{"compound": "Ta4AlSn", "space_group": "#97", "method": "GGA-PBEsol", "density of states N(E) averaged over approximately E_F ± 0.2 eV [states/eV per atom]": 0.718}
{"compound": "polar orthorhombic zirconium oxide", "system": "-1.5% biaxial strain parallel to (010)", "method": "rigid-ion Morse (force field)", "volume [Å^3/atom]": 11.2, "expt.": "unstrained ZrO2 (Pca21): volume = 11.28 Å³/atom (diffraction)"}
{"compound": "Ta2CN", "space_group": "#123", "method": "r²SCAN", "density of states N(E) averaged over approximately E_F ± 0.2 eV [states/eV per atom]": 0.360, "mean Fermi velocity ⟨v_F⟩ [10⁵ m/s]": 9.896, "energy relative to the P3m1 phase [meV/atom]": -366.3}
{"compound": "Ba3ZrTi2O9", "space_group": "#25", "system": "+2% biaxial strain parallel to (010)", "method": "r²SCAN", "effective mass of electrons [m₀]": 0.86}
{"compound": "Sn3S2Se2Te2", "space_group": "P3m1", "system": "P3m1 order with 0% unlike pairs", "method": "PET-OMat-S (machine-learned potential)", "remark": "doubtful: it includes the strain energy of another functional's geometry", "ΔH_f [eV/atom]": -0.22}
{"compound": "NiCr2TiO6", "space_group": "#146", "method": "r²SCAN", "total magnetic moment per atom [μ_B/atom]": 0.40}
{"compound": "SnHg3Se2Te2", "space_group": "#35", "method": "HSE06", "theoretical VBM–CBM gap [eV]": 0.41}
{"compound": "KPtH3", "space_group": "#194", "method": "HISS", "remark": "without LO-TO splitting", "highest phonon wavenumber at q = 0 (without LO–TO splitting) [cm⁻¹]": 1604}
{"compound": "calcium acetylide", "space_group": "#139", "system": "under an applied pressure of 6 GPa", "method": "GGA-PBEsol", "total (electronic + ionic) dielectric constant": 9.0}
{"compound": "V2NbCu3", "space_group": "#123", "system": "using the V2NbIr3 cell parameters", "method": "HSEsol", "density of states N(E) averaged over approximately E_F ± 0.2 eV [states/eV per atom]": 0.784}
{"compound": "WCo3CuAl3", "space_group": "#99", "method": "MACE-MPA-0 (machine-learned potential)", "remark": "without LO-TO splitting", "highest phonon wavenumber at q = 0 (without LO–TO splitting) [cm⁻¹]": 355}
{"compound": "YCu2Sn2", "space_group": "#129", "system": "+1% biaxial strain parallel to (001)", "method": "LDA", "remark": "doubtful", "density of states N(E) averaged over approximately E_F ± 0.2 eV [states/eV per atom]": 0.320}
{"compound": "ZrMoVN3", "space_group": "#44", "method": "GGA-PBEsol", "ΔH_f [eV/atom]": -0.90}
{"compound": "Mg2SnSe4", "space_group": "#227", "system": "+0.8% biaxial strain parallel to (001)", "method": "MS0", "E_strain [meV/atom]": 0.667, "mean in-plane normal stress in the tension-positive convention [GPa]": 0.573}
{"compound": "Co3Pt4Cu", "space_group": "P4/mmm", "method": "r²SCAN", "total magnetic moment per atom [μ_B/atom]": 0.95}
{"compound": "HfTiAsSb", "space_group": "#186", "method": "GGA-PBEsol", "volume [Å^3/atom]": 20.3}
{"compound": "K2ScTlBr6", "space_group": "#146", "system": "using the K2ScTlCl6 cell parameters", "method": "HSE06", "theoretical minimum direct band gap [eV]": 4.025}
{"compound": "LiNaBi2S4", "space_group": "#10", "system": "using the LiNaBi2Se4 cell parameters", "method": "HSE06", "theoretical VBM–CBM gap [eV]": 1.98}
{"compound": "CuAl2-type iron digermanide", "method": "r²SCAN", "theoretical VBM–CBM gap [eV]": 0.00, "expt.": "band gap = 0 eV (metallic, no gap)"}
{"compound": "Cr3W2", "space_group": "#12", "method": "PET-OMat-S (machine-learned potential)", "bulk modulus B_0 [GPa]": 250}
{"compound": "AgCuIn", "space_group": "#187", "method": "LDA (VWN)", "density of states N(E) averaged over approximately E_F ± 0.4 eV [states/eV per atom]": 0.250}
{"compound": "BiSb3P4Se4", "space_group": "#1", "method": "MACE-MPA-0+D3(BJ) (machine-learned potential)", "volume [Å^3/atom]": 25.8}
{"compound": "K2PdHg2Cl8", "space_group": "#12", "system": "+1.5% biaxial strain parallel to (100)", "method": "r²SCAN", "remark": "doubtful", "effective mass of electrons [m₀]": 1.70}
{"compound": "WTi2IrO8", "space_group": "#35", "system": "under an applied pressure of 5 GPa", "method": "r²SCAN", "cell parameter a [angstrom]": 6.583, "unit-cell parameter b [angstrom]": 6.617, "c-axis length [angstrom]": 5.853, "theoretical density [g/cc]": 7.814, "average nearest-neighbor distance ⟨d_NN⟩ [angstrom]": 1.934, "shortest center-to-vertex distance in the Ti coordination polyhedron [angstrom]": 1.879}